DFT results

With r2SCAN+rVV10, we obtain for C40 tantalum disilicide an average volume per atom of 14 Å3/atom. Experimentally, it has a volume of 14.47 Å³/atom (diffraction).